Experimentally, Ca (Fm-3m) has a longitudinal speed of sound of 4180 m/s (fcc (A1), 348 K), a transverse speed of sound of 2210 m/s (fcc (A1), 348 K) and a Debye temperature of 230 K (compiled low-temperature limit). Within vdW-DF3-opt2, fcc calcium metal is found to have a sound velocity, longitudinal of 4.03 km s⁻¹, a speed of sound (shear) of 2.08 km s⁻¹ and a Debye temperature of 199 K.

Experimentally, CuSiO3·H2O (R-3) has a formation enthalpy of -324.8 kcal/mol for CuSiO3(H2O) (dioptase). CuSiO3·H2O (#148) was studied in r2SCAN+D4, where its ΔEf equals -1.72 eV atom⁻¹.

As measured, Ta2C (P-3m1) has a volume of 13.77 Å³/atom (293 K, diffraction). Within PET-OMat (a learned potential that was trained on PBE), at its own relaxed structure and not DFT's, alpha-Ta2C (P-3m1) is found to have a cell volume per atom of 13.9 Å^3/atom.

In the lab, Ce3Al (P63/mmc) shows a formation enthalpy of -110 kJ/mol (give or take 0.02, at 300 K, by direct isoperibol calorimetry). Within r2SCAN0, Ce3Al (P63/mmc) is found to have a ΔEf of -0.38 eV atom⁻¹.

Within HSE, europium diselenide (#140) is found to have a computed min. direct gap of 1.57 eV.

Within r2SCAN+D3, ureyite (NaCrSi2O6) is found to have a ΔEf of -2.81 eV atom⁻¹.

In experiments on AuSe (C2/m), a = 8.363 Å (powder X-ray diffraction, on the paper's own axes). gold monoselenide (#12) was studied in r2SCANh, where its lattice parameter along the a axis equals 8.936 Å, its b equals 3.677 Å, its lattice parameter c equals 6.338 Å and its β equals 103.88 deg.

LiBaB9O15 (#167) was studied in r2SCANh, where its ΔEf equals -2.73 eV atom⁻¹.

Experimentally, Ag5SbS4 (Cmc21) has a band gap of 1.6 eV (stephanite). Within HSE, stephanite (Ag5SbS4) is found to have a computed min. direct gap of 1.59 eV.

In the lab, SrTiO3 (Pm-3m) shows a highest zone-centre phonon of 544 cm⁻¹ (cubic perovskite, single crystal, 300 K, infrared ellipsometry). tausonite (strontium titanium trioxide) was studied in MS2 (remark: without LO-TO splitting), where its highest-frequency Γ mode without LO–TO splitting equals 538 cm-1.

As measured, BaMoO4 (I41/a) has a bulk modulus of 56 GPa (scheelite, high-pressure synchrotron powder X-ray diffraction). scheelite-type barium molybdate(VI) (#88) was studied in r²SCAN, where its bulk modulus K equals 63 GPa.

When AlN (P63mc) is measured, the band gap is 6.28 eV. Within HSEsol, wurtzite aluminium nitride is found to have a computed band gap of 5.68 eV.

In experiments on Li2CO3 (C2/c), the volume is 9.74 Å³/atom (diffraction). zabuyelite (dilithium carbonate) (#15) was studied in revPBE, where its cell volume per atom equals 10.7 Å^3/atom.

In the lab, Nb3Ir (Pm-3n) shows a Debye temperature of 409 K (polycrystal, calorimetric, low-temperature specific heat). Within B3LYP, A15 Nb3Ir is found to have a Debye temperature of 403 K.

Measurements on InSb2Se4Br (C2/m) find a band gap of 1.35 eV (UV-vis diffuse reflectance). Within DD-RSH-CAM with spin-orbit coupling, InSb2Se4Br (C2/m) (on the r2SCAN+rVV10 structure) is found to have a computed band gap of 1.57 eV.

Experimentally, Co2TiAl (Fm-3m) has a saturation moment per atom of 0.177 μB (L2_1). Within r2SCAN+D4, Heusler Co2TiAl (Fm-3m) (remark: in its own antiferromagnetic order) is found to have a total magnetic moment per atom of 0.00 Bohr magnetons per atom.

EuCdGeSe4 (#40) was studied in r2SCAN+D4 (remark: in its own antiferromagnetic order), where its total magnetic moment per atom equals 0.00 Bohr magnetons per atom.

Within HSE06+D3, Sc3CrO6 (#148) is found to have a highest Γ-point phonon frequency including LO-TO splitting of 770 cm-1.

In experiments on BiTeI (P-3m1), the band gap is 0.38 eV. Within BEEF-vdW, bismuth tellurium iodide (#156) is found to have a computed min. direct gap of 1.47 eV.

Experiment gives K4Nb6O17 (Pna21) a volume of 15.55 Å³/atom (diffraction). tetrapotassium hexaniobate (#33) was studied in rev-vdW-DF2, where its cell volume per atom equals 15.6 Å^3/atom.

Within B3LYP, A15 Nb3Al (Pm-3n) is found to have a Nb spin magnetic moment ms of 0.00 μB.

As measured, Hf5Sn3 (P63/mcm) has a volume of 21.79 Å³/atom (diffraction). Hf5Sn3 (P63/mcm) was studied in r2SCAN0, where its cell volume per atom equals 21.7 Å^3/atom.

Measurements on CsGeB3O7 (Pna21) find a volume of 13.69 Å³/atom (293 K, diffraction). Within LAK, CsGeB3O7 (#33) is found to have a cell volume per atom of 13.8 Å^3/atom.

V2GeC (#194) was studied in r2SCAN+D4, where its ΔEf equals -0.56 eV atom⁻¹.

In the lab, ZnSe (F-43m) shows an electronic permittivity of 6.2. zinc-blende ZnSe (after r2SCAN+rVV10 structural relaxation) was studied in r²SCAN, where its optical dielectric constant equals 6.39.

Within PBE+D3, tetragonal CsAuBr3 perovskite (I4/mmm) is found to have a ΔEf of -0.89 eV atom⁻¹.

2H-MoSe2 (P63/mmc) was studied in GGA-PBE, where its cell volume per atom equals 24.1 Å^3/atom.

As measured, CrSi2 (P6222) has a = 4.431, c = 6.371 Å (hexagonal). hexagonal chromium disilicide was studied in LDA, where its lattice parameter along the a axis equals 4.335 Å and its lattice parameter c equals 6.270 Å.

In experiments on BiCdO2Cl (P21/m), the volume is 18.65 Å³/atom (293 K, diffraction). BiCdO2Cl (#11) was studied in GGA-PBEsol, where its cell volume per atom equals 18.8 Å^3/atom.

Within r²SCAN, Na2CdGe2Se6 (Cc) is found to have a ΔEf of -0.72 eV atom⁻¹.

When Tl6SeI4 (P4/mnc) is measured, the volume is 37.04 Å³/atom (diffraction). thallium selenide iodide (#128) was studied in vdW-DF-cx, where its cell volume per atom equals 35.9 Å^3/atom.

Measurements on Ca2MgSi2O7 (P-421m) find a volume of 12.81 Å³/atom (diffraction). dicalcium magnesium disilicate (#113) was studied in rVV10, where its cell volume per atom equals 13.0 Å^3/atom.